InZr2N (No. 194) was studied in AM05, where its density of states within about 0.2 eV of the Fermi energy equals 0.410 states/eV per atom.
Within PBEsol, NbWRhAl (P4mm) is found to have a density of states within about 0.2 eV of the Fermi energy of 0.755 states/eV per atom, a mean Fermi velocity ⟨v_F⟩ of 3.010 10⁵ m/s, a Drude ħω_p (rms average over x, y and z) of 4.169 eV, a free-carrier plasma energy in the ab plane of 4.628 eV, an ω_p ∥ c of 3.050 eV and a (ρλ)_avg over directions of 10.79 10⁻¹⁶ Ω m².
Al3Ti (No. 139) (on the lattice of VAl3) was studied in PBEsol, where its density of states within about 0.2 eV of the Fermi energy equals 0.425 states/eV per atom, its mean Fermi velocity ⟨v_F⟩ equals 4.590 10⁵ m/s, its Drude ħω_p (rms average over x, y and z) equals 4.354 eV, its free-carrier plasma energy in the ab plane equals 4.464 eV, its ω_p ∥ c equals 4.124 eV and its (ρλ)_avg over directions equals 13.63 10⁻¹⁶ Ω m².
Within RPBE, body-centered cubic Nb is found to have a density of states within about 0.2 eV of the Fermi energy of 1.571 states/eV per atom and a mean Fermi velocity ⟨v_F⟩ of 5.418 10⁵ m/s.
Within PBE, L12 Ni3Si (-2.4% uniaxial strain along [110], other dimensions held) (remark: doubtful) is found to have a density of states within about 0.2 eV of the Fermi energy of 0.460 states/eV per atom.
Within LDA, Ta2B (No. 164) (on the lattice of Ta2C) is found to have a density of states within about 0.2 eV of the Fermi energy of 0.617 states/eV per atom and a mean Fermi velocity ⟨v_F⟩ of 4.356 10⁵ m/s.
Measurements on Zn (P63/mmc) find a plasma energy of 10.01 eV and a plasma energy of 10 eV. hcp Zn was studied in r²SCAN, where its density of states within about 0.2 eV of the Fermi energy equals 0.178 states/eV per atom, its Drude ħω_p (rms average over x, y and z) equals 9.144 eV, its free-carrier plasma energy in the ab plane equals 8.613 eV, its ω_p ∥ c equals 10.12 eV, its (ρλ)_avg over directions equals 9.537 10⁻¹⁶ Ω m² and its ρ_0λ within the basal plane equals 10.21 10⁻¹⁶ Ω m².
Within revPBE, TiMo (Pm-3m) is found to have a density of states within about 0.2 eV of the Fermi energy of 1.821 states/eV per atom, a mean Fermi velocity ⟨v_F⟩ of 4.009 10⁵ m/s, a Drude ħω_p (rms average over x, y and z) of 8.205 eV and a (ρλ)_avg over directions of 3.738 10⁻¹⁶ Ω m².
AgRh (No. 156) was studied in r²SCAN, where its density of states within about 0.2 eV of the Fermi energy equals 1.030 states/eV per atom, its mean Fermi velocity ⟨v_F⟩ equals 3.522 10⁵ m/s, its Drude ħω_p (rms average over x, y and z) equals 5.697 eV, its free-carrier plasma energy in the ab plane equals 6.167 eV, its ω_p ∥ c equals 4.616 eV and its (ρλ)_avg over directions equals 8.543 10⁻¹⁶ Ω m².
Within PBEsol, CaC6 (No. 221) is found to have a density of states within about 0.2 eV of the Fermi energy of 0.533 states/eV per atom.
Within PBE, cubic TiC is found to have a density of states within about 0.2 eV of the Fermi energy of 0.151 states/eV per atom, a mean Fermi velocity ⟨v_F⟩ of 5.642 10⁵ m/s, a Drude ħω_p (rms average over x, y and z) of 3.567 eV and a (ρλ)_avg over directions of 23.66 10⁻¹⁶ Ω m².
rock-salt CdTe was studied in PBEsol, where its density of states within about 0.2 eV of the Fermi energy equals 0.434 states/eV per atom and its mean Fermi velocity ⟨v_F⟩ equals 5.798 10⁵ m/s.
Within PBEsol, B2 TiOs (Pm-3m) is found to have a density of states within about 0.2 eV of the Fermi energy of 0.214 states/eV per atom, an isotropic shear modulus μ (Hill approximation) of 142.0 GPa, a Young's modulus E in the Hill approximation of 361.9 GPa, a stiffness matrix element C11 of 492.1 GPa, a stiffness matrix element C12 of 154.7 GPa and a stiffness matrix element C44 of 126.6 GPa.
Within WC, WAs (No. 109) is found to have a density of states within about 0.2 eV of the Fermi energy of 0.635 states/eV per atom and a mean Fermi velocity ⟨v_F⟩ of 4.084 10⁵ m/s.
Within PBEsol, HfTiNbN3 (I4mm) is found to have a density of states within about 0.2 eV of the Fermi energy of 0.368 states/eV per atom.
Within AM05, NbVCB (No. 156) (on the lattice of VNbCN) is found to have a density of states within about 0.2 eV of the Fermi energy of 0.505 states/eV per atom and a mean Fermi velocity ⟨v_F⟩ of 4.092 10⁵ m/s.
hcp Os (at 6 GPa) was studied in PBEsol, where its density of states within about 0.2 eV of the Fermi energy equals 0.562 states/eV per atom, its mean Fermi velocity ⟨v_F⟩ equals 8.116 10⁵ m/s, its Drude ħω_p (rms average over x, y and z) equals 8.696 eV, its free-carrier plasma energy in the ab plane equals 8.197 eV, its ω_p ∥ c equals 9.616 eV and its (ρλ)_avg over directions equals 5.446 10⁻¹⁶ Ω m².
LaS (P63/mmc) was studied in LDA (remark: doubtful), where its density of states within about 0.2 eV of the Fermi energy equals 0.683 states/eV per atom.
Cu2KSe2 (No. 139) was studied in optB88-vdW, where its density of states within about 0.2 eV of the Fermi energy equals 0.499 states/eV per atom.
Within LDA, Mo2Ta (No. 164) (on the lattice of WMo2) is found to have a density of states within about 0.2 eV of the Fermi energy of 0.496 states/eV per atom and a mean Fermi velocity ⟨v_F⟩ of 7.828 10⁵ m/s.
Pt3Zr (No. 194) (on the lattice of ZrNi3) was studied in r²SCAN (remark: doubtful), where its density of states within about 0.2 eV of the Fermi energy equals 0.088 states/eV per atom.
Within PBE, GaAl2PN4 (I-42m) is found to have a density of states within about 0.2 eV of the Fermi energy of 0.152 states/eV per atom.
β-Sn (No. 141) (+0.8% biaxial strain in the (001) plane) was studied in WC, where its density of states within about 0.2 eV of the Fermi energy equals 0.481 states/eV per atom, its mean Fermi velocity ⟨v_F⟩ equals 12.95 10⁵ m/s, its Drude ħω_p (rms average over x, y and z) equals 9.074 eV, its free-carrier plasma energy in the ab plane equals 9.358 eV, its ω_p ∥ c equals 8.476 eV and its (ρλ)_avg over directions equals 8.384 10⁻¹⁶ Ω m².
Within r2SCAN+rVV10, AlCu2Pt (No. 225) (on the lattice of ZrCu2Al) is found to have a density of states within about 0.2 eV of the Fermi energy of 0.337 states/eV per atom and a mean Fermi velocity ⟨v_F⟩ of 10.15 10⁵ m/s.
Within PBEsol, GaTaN2 (No. 156) (on the lattice of TaAlN2) is found to have a density of states within about 0.2 eV of the Fermi energy of 0.419 states/eV per atom, a mean Fermi velocity ⟨v_F⟩ of 3.937 10⁵ m/s, a Drude ħω_p (rms average over x, y and z) of 4.053 eV, a free-carrier plasma energy in the ab plane of 3.760 eV, an ω_p ∥ c of 4.582 eV and a (ρλ)_avg over directions of 12.88 10⁻¹⁶ Ω m².
Within PBEsol, Mg4Ba (No. 139) is found to have a density of states within about 0.2 eV of the Fermi energy of 0.843 states/eV per atom, a stiffness matrix element C11 of 21.20 GPa, a stiffness matrix element C12 of 26.60 GPa, a stiffness matrix element C13 of 23.77 GPa, a stiffness matrix element C33 of 38.26 GPa and a stiffness matrix element C44 of 15.58 GPa.
Within LDA, cubic Laves phase Pt2Y (on the lattice of YIr2) is found to have a density of states within about 0.2 eV of the Fermi energy of 0.507 states/eV per atom.
In the lab, unstrained Rb (Im-3m) shows a plasma energy of 3.65 eV (from optical plasma edge, core polarisation neglected). Within vdW-DF-cx, body-centered cubic Rb (+1.6% biaxial strain in the (111) plane) is found to have a density of states within about 0.2 eV of the Fermi energy of 0.759 states/eV per atom, a mean Fermi velocity ⟨v_F⟩ of 8.102 10⁵ m/s, a Drude ħω_p (rms average over x, y and z) of 4.336 eV, a free-carrier plasma energy in the ab plane of 4.338 eV, an ω_p ∥ c of 4.333 eV and a (ρλ)_avg over directions of 22.19 10⁻¹⁶ Ω m².
Within PBEsol, rhombohedral Sb (R-3m) (-0.75% biaxial strain in the (10-10) plane) (remark: doubtful: the k-mesh, or the interpolation on it, may be too coarse) is found to have a density of states within about 0.2 eV of the Fermi energy of 0.088 states/eV per atom.
Within PBEsol, MoWTaAs3 (No. 156) is found to have a density of states within about 0.2 eV of the Fermi energy of 0.519 states/eV per atom, an isotropic shear modulus μ (Hill approximation) of 112.6 GPa, a Young's modulus E in the Hill approximation of 284.6 GPa, a stiffness matrix element C11 of 280.3 GPa, a stiffness matrix element C12 of 118.2 GPa and a stiffness matrix element C13 of 166.4 GPa.
Measurements on HfC (Fm-3m) find a shear modulus of 182 GPa (NaCl type, 298 K, sample density 11.94 g/cm3, not fully dense), a Young's modulus of 414 GPa, a C11 of 500 GPa (B1 NaCl, 298 K), a C12 of 114 GPa (B1 NaCl, 298 K) and a C44 of 180 GPa. Within PBE, B1 HfC is found to have a density of states within about 0.2 eV of the Fermi energy of 0.141 states/eV per atom, an isotropic shear modulus μ (Hill approximation) of 184.8 GPa, a Young's modulus E in the Hill approximation of 441.4 GPa, a stiffness matrix element C11 of 513.8 GPa, a stiffness matrix element C12 of 104.3 GPa and a stiffness matrix element C44 of 172.6 GPa.
Within PBEsol, VZrC2 (No. 123) is found to have a density of states within about 0.2 eV of the Fermi energy of 0.467 states/eV per atom, a mean Fermi velocity ⟨v_F⟩ of 4.065 10⁵ m/s, an isotropic shear modulus μ (Hill approximation) of 181.8 GPa, a Young's modulus E in the Hill approximation of 442.0 GPa, a stiffness matrix element C11 of 489.4 GPa and a stiffness matrix element C12 of 169.6 GPa.